{"formula": "pyrite-type platinum diantimonide", "xc": "PET-OMAD-S (machine-learned potential)", "compression modulus [GPa]": 107}
{"formula": "Ru3Pt", "sg": "Pm-3m, No. 221", "case": "on the lattice of Fe3Pt", "xc": "MACE-MPA-0 (machine-learned potential)", "longitudinal sound velocity v_l (polycrystalline) [km/s]": 7.301, "v_t (polycrystal) [km/s]": 3.915, "Debye temperature derived from elastic moduli [K]": 552.4}
{"formula": "NiBr2", "sg": "P42/mnm", "xc": "vdW-DF-C09", "remark": "doubtful; without LO-TO splitting", "highest phonon wavenumber at q = 0 (without LO–TO splitting) [cm-1]": 229}
{"formula": "YInAl2N4", "sg": "R3m, No. 160", "xc": "WC", "remark": "doubtful: it includes the strain energy of another functional's geometry", "ΔH_f [eV per atom]": -1.1}
{"formula": "L10 NiCu", "sg": "P4/mmm, No. 123", "case": "+0.5% uniaxial strain along [110]", "xc": "optB88-vdW", "remark": "doubtful", "average DOS within approximately ±0.2 eV of the Fermi level [states/eV per atom]": 1.187}
{"formula": "rock-salt ZrN", "sg": "Fm-3m", "measured": "volume = 11.99 Å³/atom (diffraction)", "xc": "GGA-PBEsol", "average volume per atom [A^3/atom]": 12}
{"formula": "Mg4CdO5", "sg": "Immm", "case": "at 4 GPa", "xc": "SevenNet-l3i5+D3(BJ) (machine-learned potential)", "softest optical mode frequency at q = 0 (negative if unstable) [cm-1]": 102.1}
{"formula": "Na2ZnSiSe4", "sg": "P-3m1", "xc": "PBEsol+D3(BJ)", "remark": "doubtful: it includes the strain energy of another functional's geometry", "ΔH_f [eV per atom]": -0.3}